Calculated properties

DFT (r2SCAN) run on As2Cd3O8 [P2_1/c, No. 14] finished: net magnetic moment μ = 0.0 μB/atom
DFT (r2SCAN) run on cristobalite-type BAsO4 [I-4], temperature: 300, grain: 20 finished: κL along the highest-κ direction at 300 K (r2SCAN, BTE) = 44.85 W m⁻¹ K⁻¹, r2SCAN-BTE orientationally averaged lattice thermal conductivity at 300 K in the isotopically pure limit = 42.47 W m⁻¹ K⁻¹, four-phonon contribution to the total scattering rate of heat-carrying phonons at 300 K (BTE, r2SCAN) = 10.8 %, phonon MFP at 50% of cumulative κL at 300 K from the Boltzmann transport equation with r2SCAN = 81.4 nm, lattice thermal conductivity along the a axis at 300 K from the Boltzmann transport equation with r2SCAN = 44.85 W m⁻¹ K⁻¹, BTE-calculated b-direction phonon thermal conductivity κph at 300 K in r2SCAN = 44.85 W m⁻¹ K⁻¹
DFT (r2SCAN) run on O2Si [Pm, No. 6] finished: density = 2.20 g/cm^3, energy above the lowest-energy combination of other phases = 8 meV per atom, E_coh per atom = 6.46 eV per atom [measured: O2Si (amorphous, fused quartz glass): density 2.2 g/cm³ (293 K); O2Si (quartz, P3121): cohesive energy 434 kcal/mol, or 6.27 eV per atom]
DFT (r2SCAN) run on B6HfMg2 [R-3m, No. 166] finished: ΔHf = -0.4 eV per atom
DFT (r2SCAN) run on BaCdSnP2 [R-3m], (0001) surface finished: E_vac − E_VBM = 4.6 eV
DFT-PBEsol run on C2NbTi [R-3m, No. 166] finished: logarithmic average phonon frequency ω_log = 39.3 meV, clean-limit London penetration depth = 42 nm, clean-limit coherence length = 198 nm, relative spread of the superconducting gap Δk across the Fermi surface = 34 %, λep⟨(ħω)²⟩ = 1286 meV²
Meep, on r2SCAN with the gap of HSE06 run on Al3NbO20Ta2Ti4 [Cm, No. 8] finished: extinction ratio of the wire-grid polariser at a wavelength of 193 nm = 51.1 dB, WGP transmission T (λ = 193 nm) = 28 %
DFT (r2SCAN) run on Nb3W [Cmmm] finished: volume = 17 A^3/atom
derived from displacements and Berry phases for the dielectric response (r2SCAN+U) run on β-MnO5Te2 finished: ω_min of the polar optical modes = 54 cm⁻¹
DFT (r2SCAN) run on HLiNd2O3 [Immm, No. 71] finished: density = 7.02 g/cm^3, energy above the lowest-energy combination of other phases = -15 meV per atom
DFT (r2SCAN) run on MgO6PtTe [P4_2nm, No. 102], (110) face finished: specific surface energy = 1.4 J/m^2
hybrid DFT (HSE06) run on Al2Ba3Sb4 [Pnnm, No. 58] finished: ΔHf = -0.9 eV per atom
DFT (r2SCAN) run on BiLaMgO6Si [P2_1, No. 4] finished: shear modulus = 88 GPa, E = 219 GPa
G0W0 with the Wannier-Mott model (from r2SCAN) run on ilmenite-type O3SnZn [R-3, No. 148] (remark: with the binding by the Wannier-Mott model) finished: calculated optical bandgap at the G0W0/BSE level = 3.57 eV, energy of the lowest-lying direct excitonic state at the G₀W₀+BSE level = 3.68 eV [measured: band gap 3.7 eV (powder, optical absorption)]
DFT (LDA) run on PaPtSe [P4/nmm, No. 129] finished: density = 13.66 g/cm^3, energy above the lowest-energy combination of other phases = 16 meV per atom, density of states at the Fermi level = 1.38 per eV per atom
r2SCAN, of the electrons alone, at long wavelengths run on ordered Ba0.75Sr0.25ZrO3 [Cmcm, No. 63] finished: birefringence = 0.013, RI = 2.105